Simulation summary

compound	space group	case	theory	remark	result	lab value
tetragonal hafnium zirconium selenide (HfZrSe4)	P-4m2	-	PBE0	-	calculated band gap 1.7 eV	-
rhombohedral barium hafnium oxide (Ba4HfO6)	R-3c	(0001) biaxial strain, ε = +0.5%	DFT-PBE	-	volume 19 Å³ per atom	-
tetragonal LiFeAs (lithium iron arsenide)	P4/nmm	constrained to the LiFeP lattice	DFT-r2SCAN	-	density of states within about 0.2 eV of the Fermi level 0.433 states/eV per atom; spin polarisation near the Fermi level 2.53 %; largest spin moment on one atom 2.488 μB	-
hexagonal BN (boron nitride)	P-6m2	(0001) biaxial strain, ε = -3%	rev-vdW-DF2	-	volume 8 Å³ per atom	unstrained BN (F-43m): volume 5.91 Å³/atom (diffraction)
orthorhombic intermetallic W2Mo	Fmmm	uniaxial strain ε = -1.5% along [100]	EAM (force field)	-	energy relative to the unstrained cell 4.424 meV/atom; uniaxial stress, positive in tension -5.946 GPa	-
tetragonal tin silicide (SnSi3)	P-4m2	(110)-plane biaxial strain: +2%, cell clamped out of plane	DFT-PBEsol	-	lowest optical phonon at the zone centre (negative if imaginary) 97.01 cm⁻¹	-
tetragonal intermetallic Fe2Pt3Ni3	P4mm	-	DFT-PBEsol	-	density of states within about 0.2 eV of the Fermi level 0.919 states/eV per atom; spin polarisation near the Fermi level -55.71 %; largest spin moment on one atom 3.026 μB	-
8H-zinc monosulfide	P63mc	at 8 GPa	DFT-PBEsol	-	volume 18 Å³ per atom	ZnS (8-layer polytype, P63mc) at ambient pressure: volume 19.71 Å³/atom (diffraction)
Mg3SSeTe	P3m1	at 1 GPa	DFT-PBE	-	lattice constant a 4.245 Å; lattice constant c 10.47 Å; density 3.166 g/cm³; mean distance to the nearest neighbour 2.550 Å; shortest distance from Te to its first shell of neighbours 2.714 Å; longest distance from Te to its first shell of neighbours 2.783 Å	-
Si3Ge5	Pmm2	+1.5% biaxial strain in the (100) plane	DFT-r2SCAN	without LO-TO splitting	highest zone-center phonon frequency 448 cm⁻¹	-
cubic intermetallic RbTl2Bi	Fm-3m	-	DFT (LDA)	-	volume 32 Å³ per atom	-
orthorhombic iron manganese boride (FeMnB2)	Amm2	-	DFT-PBE	-	volume 8 Å³ per atom	-